{"compound": "NbCr3Al2C2", "space_group": "P3m1", "method": "HSE06", "second-order elastic constant C33 [GPa]": 350.3, "second-order elastic constant C44 [GPa]": 169.4, "Poisson's ratio from the Hill-averaged bulk and shear moduli": 0.217, "isotropic aggregate VP [km s⁻¹]": 8.253, "polycrystalline shear wave velocity [km s⁻¹]": 4.960, "elastic-constant Debye temperature TD [K]": 721.3}
{"compound": "MAX-phase V2GaC", "method": "HSE06", "second-order elastic constant C33 [GPa]": 343.0, "second-order elastic constant C44 [GPa]": 160.8, "Poisson's ratio from the Hill-averaged bulk and shear moduli": 0.218, "isotropic aggregate VP [km s⁻¹]": 7.692, "polycrystalline shear wave velocity [km s⁻¹]": 4.617, "elastic-constant Debye temperature TD [K]": 672.1}
{"compound": "CdS", "space_group": "P4_2/mnm", "method": "PBEsol", "second-order elastic constant C33 [GPa]": 97.33, "second-order elastic constant C44 [GPa]": 13.14, "Poisson's ratio from the Hill-averaged bulk and shear moduli": 0.412, "measured": "CdS (P63mc): Poisson's ratio = 0.364 (isotropic average of measured elastic constants)"}
{"compound": "SrHfTeO6", "space_group": "P312", "system": "constrained to the SrPtTeO6 lattice", "method": "N12", "second-order elastic constant C33 [GPa]": 115.9, "second-order elastic constant C44 [GPa]": 41.57, "Poisson's ratio from the Hill-averaged bulk and shear moduli": 0.323, "isotropic aggregate VP [km s⁻¹]": 5.194, "polycrystalline shear wave velocity [km s⁻¹]": 2.657, "elastic-constant Debye temperature TD [K]": 367.1}
{"compound": "Ta5Cr4Mo", "space_group": "P4/mmm", "method": "PBEsol", "second-order elastic constant C33 [GPa]": 389.4, "second-order elastic constant C44 [GPa]": 50.91, "Poisson's ratio from the Hill-averaged bulk and shear moduli": 0.366, "isotropic aggregate VP [km s⁻¹]": 4.935, "polycrystalline shear wave velocity [km s⁻¹]": 2.271, "elastic-constant Debye temperature TD [K]": 310.4}
{"compound": "Ta2In3", "space_group": "P4/m", "method": "PBEsol", "second-order elastic constant C33 [GPa]": 174.0, "second-order elastic constant C44 [GPa]": 63.43, "Poisson's ratio from the Hill-averaged bulk and shear moduli": 0.339, "isotropic aggregate VP [km s⁻¹]": 3.958, "polycrystalline shear wave velocity [km s⁻¹]": 1.955, "elastic-constant Debye temperature TD [K]": 242.7}
{"compound": "Nb3Mo2Al", "space_group": "P4/mmm", "method": "PBEsol", "second-order elastic constant C33 [GPa]": 288.4, "second-order elastic constant C44 [GPa]": 65.27, "Poisson's ratio from the Hill-averaged bulk and shear moduli": 0.324, "isotropic aggregate VP [km s⁻¹]": 5.987, "polycrystalline shear wave velocity [km s⁻¹]": 3.052, "elastic-constant Debye temperature TD [K]": 400.8}
{"compound": "FeSi5", "space_group": "I4/mcm", "method": "PBEsol", "second-order elastic constant C33 [GPa]": 336.1, "second-order elastic constant C44 [GPa]": 25.32, "Poisson's ratio from the Hill-averaged bulk and shear moduli": 0.340, "isotropic aggregate VP [km s⁻¹]": 7.181, "polycrystalline shear wave velocity [km s⁻¹]": 3.533, "elastic-constant Debye temperature TD [K]": 503.3}
{"compound": "SrScNi2Ga2", "space_group": "P-3m1", "system": "on the lattice of SrScPt2Ga2", "method": "HSE06", "remark": "doubtful: a control may not isolate what it is meant to, or may not be quite as described", "second-order elastic constant C33 [GPa]": 77.06, "second-order elastic constant C44 [GPa]": 20.48}
{"compound": "W4Ag", "space_group": "I4/m", "method": "r2SCAN", "second-order elastic constant C33 [GPa]": 383.7, "second-order elastic constant C44 [GPa]": 106.2, "Poisson's ratio from the Hill-averaged bulk and shear moduli": 0.359, "isotropic aggregate VP [km s⁻¹]": 4.630, "polycrystalline shear wave velocity [km s⁻¹]": 2.171, "elastic-constant Debye temperature TD [K]": 287.7}
{"compound": "Mg5RhAg", "space_group": "P4/mmm", "method": "HSE12s", "second-order elastic constant C33 [GPa]": 69.75, "second-order elastic constant C44 [GPa]": 21.53, "Poisson's ratio from the Hill-averaged bulk and shear moduli": 0.336, "isotropic aggregate VP [km s⁻¹]": 4.616, "polycrystalline shear wave velocity [km s⁻¹]": 2.294, "elastic-constant Debye temperature TD [K]": 283.2}
{"compound": "SrRu2Se6", "space_group": "P-31m", "method": "PBEsol", "second-order elastic constant C33 [GPa]": 95.38, "second-order elastic constant C44 [GPa]": 43.69, "Poisson's ratio from the Hill-averaged bulk and shear moduli": 0.312, "isotropic aggregate VP [km s⁻¹]": 4.444, "polycrystalline shear wave velocity [km s⁻¹]": 2.323, "elastic-constant Debye temperature TD [K]": 275.4}
{"compound": "Cs4RbAuO2Te", "space_group": "P4/mmm", "method": "r2SCAN", "second-order elastic constant C33 [GPa]": 44.84, "second-order elastic constant C44 [GPa]": 6.52, "Poisson's ratio from the Hill-averaged bulk and shear moduli": 0.313, "isotropic aggregate VP [km s⁻¹]": 2.593, "polycrystalline shear wave velocity [km s⁻¹]": 1.353, "elastic-constant Debye temperature TD [K]": 133.8}
{"compound": "IrGa2Al6", "space_group": "P-62m", "method": "r2SCAN", "second-order elastic constant C33 [GPa]": 102.3, "second-order elastic constant C44 [GPa]": 34.46, "Poisson's ratio from the Hill-averaged bulk and shear moduli": 0.302, "isotropic aggregate VP [km s⁻¹]": 5.165, "polycrystalline shear wave velocity [km s⁻¹]": 2.751, "elastic-constant Debye temperature TD [K]": 359.9}
{"compound": "La2Rh3Ag", "space_group": "R-3m", "method": "PBEsol", "second-order elastic constant C33 [GPa]": 202.3, "second-order elastic constant C44 [GPa]": 27.84, "Poisson's ratio from the Hill-averaged bulk and shear moduli": 0.372, "isotropic aggregate VP [km s⁻¹]": 4.252, "polycrystalline shear wave velocity [km s⁻¹]": 1.918, "elastic-constant Debye temperature TD [K]": 242.0}
{"compound": "HfMnAg", "space_group": "I4mm", "method": "PBEsol", "second-order elastic constant C33 [GPa]": 153.2, "second-order elastic constant C44 [GPa]": 75.98, "maximum local spin moment [μB]": 2.905}
{"compound": "Cu2ZnGaTe4", "space_group": "I-4", "method": "PBEsol", "second-order elastic constant C33 [GPa]": 74.78, "second-order elastic constant C44 [GPa]": 27.35, "Poisson's ratio from the Hill-averaged bulk and shear moduli": 0.343, "isotropic aggregate VP [km s⁻¹]": 3.709, "polycrystalline shear wave velocity [km s⁻¹]": 1.815, "elastic-constant Debye temperature TD [K]": 204.1}
{"compound": "Co4ZnAl3", "space_group": "P4/mmm", "system": "constrained to the Co4ZnGa3 lattice", "method": "r2SCAN", "second-order elastic constant C33 [GPa]": 306.0, "second-order elastic constant C44 [GPa]": 151.2, "Poisson's ratio from the Hill-averaged bulk and shear moduli": 0.219, "isotropic aggregate VP [km s⁻¹]": 7.108, "polycrystalline shear wave velocity [km s⁻¹]": 4.265, "elastic-constant Debye temperature TD [K]": 623.0}
{"compound": "LaPt3Ge", "space_group": "P4mm", "method": "r2SCAN", "second-order elastic constant C33 [GPa]": 216.7, "second-order elastic constant C44 [GPa]": 57.37, "Poisson's ratio from the Hill-averaged bulk and shear moduli": 0.325, "isotropic aggregate VP [km s⁻¹]": 3.944, "polycrystalline shear wave velocity [km s⁻¹]": 2.009, "elastic-constant Debye temperature TD [K]": 249.6}
{"compound": "Hf6Ga2C", "space_group": "P4/mmm", "system": "on the lattice of Ti6Ga2C", "method": "PBEsol", "second-order elastic constant C33 [GPa]": 346.1, "second-order elastic constant C44 [GPa]": 128.5, "Poisson's ratio from the Hill-averaged bulk and shear moduli": 0.309, "isotropic aggregate VP [km s⁻¹]": 5.341, "polycrystalline shear wave velocity [km s⁻¹]": 2.809, "elastic-constant Debye temperature TD [K]": 381.5}
{"compound": "Ba2CdZnO2S2", "space_group": "P3m1", "method": "r²SCAN+rVV10", "second-order elastic constant C33 [GPa]": 80.83, "second-order elastic constant C44 [GPa]": 28.71, "Poisson's ratio from the Hill-averaged bulk and shear moduli": 0.328, "isotropic aggregate VP [km s⁻¹]": 4.295, "polycrystalline shear wave velocity [km s⁻¹]": 2.174, "elastic-constant Debye temperature TD [K]": 257.5}
{"compound": "CsNa2AsSe4", "space_group": "I-42m", "method": "r2SCAN", "second-order elastic constant C33 [GPa]": 24.30, "second-order elastic constant C44 [GPa]": 6.08, "Poisson's ratio from the Hill-averaged bulk and shear moduli": 0.320, "isotropic aggregate VP [km s⁻¹]": 2.901, "polycrystalline shear wave velocity [km s⁻¹]": 1.494, "elastic-constant Debye temperature TD [K]": 156.4}
{"compound": "BaZnPb2", "space_group": "I4/mmm", "method": "PBEsol", "second-order elastic constant C33 [GPa]": 53.56, "second-order elastic constant C44 [GPa]": 21.41, "Poisson's ratio from the Hill-averaged bulk and shear moduli": 0.297, "isotropic aggregate VP [km s⁻¹]": 2.662, "polycrystalline shear wave velocity [km s⁻¹]": 1.429, "elastic-constant Debye temperature TD [K]": 155.3}
{"compound": "W3Co2Al3", "space_group": "P-62m", "method": "HSE06", "second-order elastic constant C33 [GPa]": 479.1, "second-order elastic constant C44 [GPa]": 95.66, "Poisson's ratio from the Hill-averaged bulk and shear moduli": 0.344, "isotropic aggregate VP [km s⁻¹]": 5.353, "polycrystalline shear wave velocity [km s⁻¹]": 2.611, "elastic-constant Debye temperature TD [K]": 361.2}
{"compound": "Sc4FePd2Zn", "space_group": "R-3m", "method": "PBEsol", "second-order elastic constant C33 [GPa]": 177.1, "second-order elastic constant C44 [GPa]": 46.20, "Poisson's ratio from the Hill-averaged bulk and shear moduli": 0.326, "isotropic aggregate VP [km s⁻¹]": 5.215, "polycrystalline shear wave velocity [km s⁻¹]": 2.653, "elastic-constant Debye temperature TD [K]": 345.4}
{"compound": "Cr4BC", "space_group": "P4/mbm", "method": "PBEsol", "second-order elastic constant C33 [GPa]": 514.7, "second-order elastic constant C44 [GPa]": 181.7, "Poisson's ratio from the Hill-averaged bulk and shear moduli": 0.275, "isotropic aggregate VP [km s⁻¹]": 8.889, "polycrystalline shear wave velocity [km s⁻¹]": 4.956, "elastic-constant Debye temperature TD [K]": 792.8}
{"compound": "Mg3HfAu4", "space_group": "P4/mmm", "method": "r2SCAN", "second-order elastic constant C33 [GPa]": 131.5, "second-order elastic constant C44 [GPa]": 58.19, "Poisson's ratio from the Hill-averaged bulk and shear moduli": 0.367}
{"compound": "Cs3Cl2Br", "space_group": "P-6m2", "method": "LDA", "second-order elastic constant C33 [GPa]": 35.83, "second-order elastic constant C44 [GPa]": 12.10, "Poisson's ratio from the Hill-averaged bulk and shear moduli": 0.332, "isotropic aggregate VP [km s⁻¹]": 2.707, "polycrystalline shear wave velocity [km s⁻¹]": 1.358, "elastic-constant Debye temperature TD [K]": 132.6}
{"compound": "Sc4PtNi2Ga", "space_group": "R-3m", "method": "HSEsol", "second-order elastic constant C33 [GPa]": 193.7, "second-order elastic constant C44 [GPa]": 44.52, "Poisson's ratio from the Hill-averaged bulk and shear moduli": 0.322, "isotropic aggregate VP [km s⁻¹]": 5.143, "polycrystalline shear wave velocity [km s⁻¹]": 2.635, "elastic-constant Debye temperature TD [K]": 344.6}
{"compound": "Pt6InAl", "space_group": "P4/mmm", "method": "PBEsol", "second-order elastic constant C33 [GPa]": 321.4, "second-order elastic constant C44 [GPa]": 103.4, "Poisson's ratio from the Hill-averaged bulk and shear moduli": 0.345, "isotropic aggregate VP [km s⁻¹]": 4.423, "polycrystalline shear wave velocity [km s⁻¹]": 2.150, "elastic-constant Debye temperature TD [K]": 290.2}
{"compound": "Ti4CdSiC2", "space_group": "P-6m2", "system": "constrained to the Ti4InSiC2 lattice", "method": "HSE06", "second-order elastic constant C33 [GPa]": 298.0, "second-order elastic constant C44 [GPa]": 92.17, "Poisson's ratio from the Hill-averaged bulk and shear moduli": 0.215, "isotropic aggregate VP [km s⁻¹]": 7.405, "polycrystalline shear wave velocity [km s⁻¹]": 4.462, "elastic-constant Debye temperature TD [K]": 613.4}
{"compound": "Y6MoO12", "space_group": "R-3", "method": "PBEsol", "second-order elastic constant C33 [GPa]": 264.9, "second-order elastic constant C44 [GPa]": 75.33, "Poisson's ratio from the Hill-averaged bulk and shear moduli": 0.304, "isotropic aggregate VP [km s⁻¹]": 6.729, "polycrystalline shear wave velocity [km s⁻¹]": 3.569, "elastic-constant Debye temperature TD [K]": 502.1}